Computed values

Formula & Space group & System & Method & Remark & Calculated smallest direct gap [eV] & lab value \\
\hline
tetragonal ordered PbHf$_{0.5}$Ti$_{0.5}$O$_{3}$ & #99 & - & PBEsol & - & 1.954 & - \\
hexagonal ordered W$_{0.5}$Mo$_{0.5}$S$_{2}$ & #187 & P = 1.5 GPa & LDA & - & 1.558 & W0.5Mo0.5S2 (alloy, P63/mmc) at ambient pressure: smallest direct gap = 1.92 eV (80 K, reflectance) \\
2H-WTe2 & P63/mmc & -3% biaxial strain in the (0001) plane & PBE+rVV10L & - & 1.091 & - \\
trigonal SnBi$_{2}$Sb$_{2}$Te$_{7}$ & #164 & - & LDA & doubtful: the gap is so narrow that the bands may be crossed or inverted & 0.085 & - \\
CdZn3S3Se & R3m & +3% biaxial strain in the (0001) plane & HSE06@PBE & - & 2.218 & - \\
cubic Na$_{3}$Bi & - & - & B3LYP & - & 0.613 & Na3Bi (6-layer polytype, P63/mmc): band gap = 0.07 eV (film, 4 layers, 4.5 K, scanning tunnelling spectroscopy) \\
TiO2 & Fd-3m & -2.4% uniaxial strain along [001], other dimensions held & GFN1-xTB (tight binding) & - & 3.195 & unstrained TiO2 (anatase, I41/amd): smallest direct gap = 3.5 eV \\
pyrargyrite (Ag$_{3}$SbS$_{3}$) & #161 & P = 1.5 GPa & PW91 & - & 1.302 & - \\
orthorhombic ordered Sn$_{0.75}$Si$_{0.25}$O$_{2}$ & #65 & (100)-plane biaxial strain: +1% & PBE0@PBE & - & 3.393 & - \\
cubic YSc$_{3}$Ni$_{4}$Sb$_{4}$ & #215 & P = 12 GPa & HSEsol & - & 0.443 & - \\
monoclinic ordered AlTe$_{0.375}$Se$_{0.375}$S$_{0.25}$ & #6 & - & HSE06@PBE & - & 1.570 & - \\
monoclinic ZrO$_{2}$ & #12 & - & PBE0 & - & 7.056 & ZrO2 (monoclinic, P21/c): smallest direct gap = 5.3 eV (electron energy loss spectroscopy) \\
cubic K$_{2}$SnBr$_{6}$ & #225 & P = 2 GPa & HSE06@PBE & - & 1.737 & - \\
trigonal ordered MoS$_{0.5}$SeTe$_{0.5}$ & #156 & (0001)-plane biaxial strain: +0.8% & PBE+D3(BJ) & - & 0.742 & - \\
monoclinic Ga$_{3}$AsP$_{2}$O$_{12}$ & #5 & (001)-plane biaxial strain: +1.6% & HSE06@PBE & - & 5.883 & - \\
cubic PbSiO$_{3}$ & #221 & under +6.75% shear between [001] and [110] & HSE06 & - & 4.235 & - \\
monoclinic TaVO$_{5}$ & #6 & - & GW (G₀W₀@PBE) & - & 2.409 & - \\
tetragonal ordered Ba$_{0.5}$Sr$_{0.5}$F$_{2}$ & #129 & - & RPBE & - & 7.274 & - \\
monoclinic ZnHfSi$_{2}$O$_{7}$ & #5 & - & HSE06 & - & 6.064 & - \\
monoclinic Li$_{5}$SbO$_{5}$ & #12 & - & PBE+D3 & - & 3.464 & - \\
trigonal BAlAs$_{2}$ & #156 & - & GW (G₀W₀@PBEsol) & - & 1.045 & - \\
rhombohedral AgLiTaNbO$_{6}$ & #146 & ε_[0001] = +1%, uniaxial & PBE0@PBE & - & 5.041 & - \\
cubic BaTiO$_{3}$ & #221 & cell parameters taken from BaTaO$_{3}$ & PBEsol & - & 1.796 & unstrained BaTiO3 (Pm-3m): band gap = 3.41 eV (thermal gap from high-temperature equilibrium conductivity (above 600 C), conductivity minimum vs PO2) \\
LiTlCl3 & Fm-3m & - & PBEsol & - & 1.204 & - \\